- RbNaHg2Br6 (space group R-3): PET-OMat-S (machine-learned potential) formation enthalpy -1.1 eV per atom
- Ni3 Pt4 Ta2, (001)-cut slab, thickness t ≈ 8 Å (ordered-cell indices), Pd substitution at the outermost Ni sites: HSE06 electronic DOS in a window of about ±0.2 eV centered on the Fermi energy 0.576 states/eV per atom
- MnFe2PtNi2 (space group P4mm): PBEsol (remark: not the ground state; without LO-TO splitting) ω<sub>max</sub>(Γ) 283 1/cm
- Si3 Y1 (space group I4/mmm, No. 139), Y-site Mo (MoY) (12-fold site), substitution level 1/8: r2SCAN+D3(BJ) electronic DOS in a window of about ±0.4 eV centered on the Fermi energy 0.402 states/eV per atom
- Ag1 Cs1 Se4 (space group P2<sub>1</sub>2<sub>1</sub>2<sub>1</sub>, No. 19), neutral Se monovacancy (VSe) (next to 1 Ag and 1 Se), 24-atom supercell: DD-RSH-CAM calculated largest E<sub>g</sub> near the Fermi energy 2.171 eV, calculated gap between the highest occupied and lowest unoccupied levels 2.171 eV [experimental value: undoped Ag1 Cs1 Se4 (P212121): band gap = 1.63 eV (optical diffuse reflectance)]
- Cu3 Ga2 Pd4 (space group P-3m1, No. 164): PET-OMat-S (machine-learned potential) compression modulus 148 GPa
- Ge3 Si1 Sn3 (space group Cm, No. 8), Sn-site In (InSn) (site 5 of 6), substitution level 1/18: HSE06 ΔE<sub>sub</sub> 0.2 eV
- At, Se substitutional (SeAt) in a sheet, substitution level 1/32: r2SCAN net magnetic moment of the simulation cell (spin only) 1 μ_B, maximum site-projected spin moment 0.338 μ_B